DFT results

| Crystal | Space group | System | Functional | Remark | Result | lab value |
|---|---|---|---|---|---|---|
| aluminum arsenide (AlAs) | - | -2.4% (110) biaxial strain | WC | doubtful: the result may have an error that comes from the set-up or the analysis | electron band mass 0.31 m0 | unstrained AlAs (F-43m): electron mass 0.71 m_e (low temperature) |
| Ti1 Zn3 | Fm-3m | - | DFT (r2SCAN) | - | mean density of states in a window of roughly ±0.2 eV centred on E_F 0.446 states/eV per atom; average Fermi velocity 3.902 10⁵ m/s | - |
| osmium (Os) | P6_3/mmc | at a pressure of 1.5 GPa | DFT (PBEsol) | - | change in cell volume -0.342 % | - |
| Al2 Cu1 Ru1 | P4/mmm | - | DFT (PBEsol) | - | direction-averaged resistivity scaling figure of merit (ρ_0λ) 11.97 10⁻¹⁶ Ω m²; product of resistivity and electron mean free path in the ab plane 11.95 10⁻¹⁶ Ω m²; ρλ product along [001] 12.01 10⁻¹⁶ Ω m²; Poisson's ratio (Hill) 0.274; longitudinal wave velocity of the polycrystalline aggregate 6.495 km s⁻¹; speed of sound (shear waves, polycrystal) 3.623 km s⁻¹ | - |
| rock-salt barium telluride | Fm-3m | - | DFT (r2SCAN) | - | computed band gap E_g 1.95 eV | - |
| 3C-silicon carbide | - | +2.4% axial strain along [110] at fixed cross-section | MS2 | doubtful: the result may have an error that comes from the set-up or the analysis | electron band mass 0.30 m0 | unstrained SiC (zincblende, F-43m): electron mass 0.31 m_e |
| AlH3 | R-3c | at 6 GPa | HSE06@PBE | - | computed band gap E_g 3.90 eV | AlH3 (R-3c) at ambient pressure: optical gap 3.72 eV (powder, UV-vis diffuse reflectance absorption edge) |
| NaCl-type lutetium monosulfide | - | +1.5% (001) biaxial strain | DFT (PBEsol) | - | mean density of states in a window of roughly ±0.2 eV centred on E_F 0.416 states/eV per atom; average Fermi velocity 9.246 10⁵ m/s; intraband plasma frequency ω_p (isotropic average) 7.240 eV; in-plane Drude plasma frequency 7.190 eV; Drude plasma energy ħω_p along the c axis 7.340 eV; direction-averaged resistivity scaling figure of merit (ρ_0λ) 9.377 10⁻¹⁶ Ω m² | - |
| Rb | Im-3m | - | DFT (r2SCAN) | - | volume 93.3 Å3/atom | volume 88.70 Å³/atom (90 K, diffraction) |
| Li8 O1 Te3 | Pm-3m | - | DFT (PBEsol) | - | volume 18.1 Å3/atom | - |
| B6 Lu2 Zr1 | R-3m | - | DFT (PBEsol) | - | ρ_calc 8.808 g/cm3; mean nearest-neighbor separation 2.075 angstrom; lattice parameter a 5.530 angstrom; lattice parameter c 10.81 angstrom; average distance d_avg from Lu to the 12 nearest atoms 2.579 angstrom; average distance d_avg from Zr to the 12 nearest atoms 2.574 angstrom | - |
| silicon (Si) | - | - | PET-OMAD-S (machine-learned potential) | - | Voigt–Reuss–Hill shear modulus 50.73 GPa; E_VRH 127.6 GPa; second-order elastic constant C11 137.4 GPa; second-order elastic constant C12 63.01 GPa; second-order elastic constant C44 62.44 GPa; Poisson's ratio (Hill) 0.258 | shear modulus 66.5 GPa, Young's modulus 162 GPa, C11 165.7 GPa (single crystal, 293 K, ultrasonic), C12 63.94 GPa (single crystal, 300 K), C44 80.36 GPa, Poisson's ratio 0.23 (substrate, approximate) |